Calculated properties

Crystal & Symmetry & Case & experimental value & Theory & Remark & Result \\
\hline
K$_{2}$Mn$_{2}$CoO$_{4}$ (potassium manganese cobalt oxide) & C2/c, No. 15 & - & - & PBE+U & - & lattice constant a 15.10 Å; lattice constant b 6.731 Å; lattice constant c 5.807 Å; β of the conventional cell 102.7 ° \\
Cd3Hg3S5Se & P3m1 & -2% biaxial strain in the (0001) plane & - & r2SCAN & - & strain normal to the (0001) plane 1.881 % \\
CuZnSSe & P3m1, No. 156 & biaxially strained by +2% in the (10-10) plane & - & SevenNet-l3i5 (machine-learned potential) & - & volume 20.7 Å³ per atom \\
TiTe$_{2}$ (titanium telluride) & - & freestanding sheet, in-plane strain: +2.4%, biaxial & - & LDA & - & density of states within about 0.2 eV of the Fermi level 0.472 states/eV per atom; energy relative to the unstrained cell 6.801 meV/atom; mean in-plane stress, positive in tension 1.413 N/m \\
KScTi2O6 & Amm2 & - & - & LDA & - & volume 11.3 Å³ per atom \\
Li7VO6 & R3 & - & - & PBE+U & - & formation energy -2.24 eV per atom \\
LaN3O9 & C2221 & - & - & PBEsol & - & theoretical band gap 0.73 eV \\
ilmenite-type MnSnO$_{3}$ & - & - & - & r2SCAN & - & theoretical smallest direct gap 1.021 eV \\
B2 LuIr & Pm-3m, No. 221 & biaxially strained by -0.5% in the (001) plane & - & PBEsol+SOC & doubtful & density of states within about 0.2 eV of the Fermi level 0.197 states/eV per atom; mean Fermi velocity 2.281 10⁵ m/s \\
MnP-type FeP & - & - & - & rev-vdW-DF2 & not the ground state & magnetic moment 0.18 μB per atom \\
W2MoSi6 & C222 & +0.5% biaxial strain in the (001) plane & - & PBEsol & - & longest distance from W to its first shell of neighbours 2.674 Å; strain normal to the (001) plane -0.317 % \\
Ti$_{3}$GeO$_{8}$ & Cm, No. 8 & - & - & HSEsol & - & theoretical smallest direct gap 4.491 eV \\
D019 YAl$_{3}$ & - & - & - & LDA & - & lowest optical phonon at the zone centre (negative if imaginary) 131.8 cm⁻¹ \\
spinel Ge$_{3}$N$_{4}$ & - & - & Ge3N4 (phase not stated): formation enthalpy -15.7 kcal/mol, or -0.0973 eV/atom (298 K) & r2SCAN & doubtful: it includes the strain energy of another functional's geometry & formation energy -0.10 eV per atom \\
PtMoS$_{4}$ (platinum molybdenum sulfide) & - & freestanding sheet & - & PBEsol & - & work function 5.27 eV \\
ZrScPb$_{2}$ intermetallic & Pmmm, No. 47 & - & - & LDA & - & density 10.10 g/cm³; mean distance to the nearest neighbour 3.006 Å; lattice constant a 4.203 Å; lattice constant b 4.299 Å; lattice constant c 5.012 Å; mean distance from the Sc site to its 12 nearest neighbours 3.193 Å \\
GeS & R3m, No. 160 & - & GeS (orthorhombic layered, Pnma): band gap 1.69 eV (80 K, optical absorption) & GW (G₀W₀@PBE) & - & theoretical band gap 0.64 eV \\
Ge5Sn & I-4m2 & +0.75% uniaxial strain along [001] & - & LDA & - & density of states within about 0.2 eV of the Fermi level 0.049 states/eV per atom; energy relative to the unstrained cell 0.321 meV/atom; uniaxial stress, positive in tension 0.580 GPa \\
NbAsO$_{5}$ & P4/nmm, No. 129 & uniaxially strained by +2% along [110] & - & MACE-MPA-0+D3(BJ) (machine-learned potential) & - & energy relative to the unstrained cell 2.287 meV/atom; uniaxial stress, positive in tension 2.750 GPa \\
Cs$_{2}$PbSe$_{3}$ (cesium lead selenide) & C2/m, No. 12 & under 1.5 GPa pressure & - & PBEsol & - & density 5.631 g/cm³; mean distance to the nearest neighbour 2.887 Å; shortest distance from Pb to its first shell of neighbours 2.575 Å; longest distance from Pb to its first shell of neighbours 2.727 Å; change in volume -13.14 % \\
Sr$_{2}$ZrSnO$_{6}$ (strontium zirconium tin oxide) & P4/mmm, No. 123 & - & - & optB88-vdW & doubtful & hole mass (harmonic mean over directions) 1.348 m_e \\
W$_{2}$Mo$_{2}$S$_{7}$Se & P3m1, No. 156 & biaxially strained by -1% in the (0001) plane & - & MACE-MPA-0+D3(BJ) (machine-learned potential) & - & volume 17.9 Å³ per atom \\
ordered Cd$_{0.5}$Zn$_{0.5}$O & P3m1, No. 156 & - & - & HSE03 & - & theoretical smallest direct gap 1.222 eV \\
KCo$_{2}$Hg$_{9}$ intermetallic & P6/mmm, No. 191 & uniaxially strained by +1% along [1-100] & - & PBE & - & volume 25.2 Å³ per atom \\
Cs6OCl4 & R-3c & +1% uniaxial strain along [0001] & - & PBEsol & doubtful & hole mass (harmonic mean over directions) 5.322 m_e \\
CsCl-type TiAl & - & - & TiAl (P4/mmm): density 3.91 g/cm³ & PBEsol & - & density 3.953 g/cm³; mean distance to the nearest neighbour 2.733 Å; lattice constant a 3.156 Å; mean distance from the Ti site to its 8 nearest neighbours 2.733 Å \\
LuTaO4 & P-4m2 & at 15 GPa & LuTaO4 (P2/c) at ambient pressure: volume 11.92 Å³/atom (diffraction) & PBEsol & - & volume 10.3 Å³ per atom \\
ordered AlAs$_{0.5}$Sb$_{0.5}$ & R3m, No. 160 & biaxially strained by +1% in the (11-20) plane & - & PBEsol+D3(BJ) & - & energy relative to the unstrained cell 2.122 meV/atom; mean in-plane stress, positive in tension 1.304 GPa \\
HfTiS4 & Pc & - & - & GW (G₀W₀@PBE) & - & theoretical band gap 1.29 eV \\
ordered WS$_{1.5}$Se$_{0.5}$ & Cm, No. 8 & under 2 GPa pressure & - & GLLB-SC & - & theoretical band gap 1.17 eV \\
Au$_{2}$PdIn intermetallic & Pmmm, No. 47 & - & - & PET-OMat-S (machine-learned potential) & - & volume 18.0 Å³ per atom \\
ordered Sn$_{0.25}$Ge$_{0.75}$Se & Cm, No. 8 & - & - & PBEsol & - & volume 23.0 Å³ per atom \\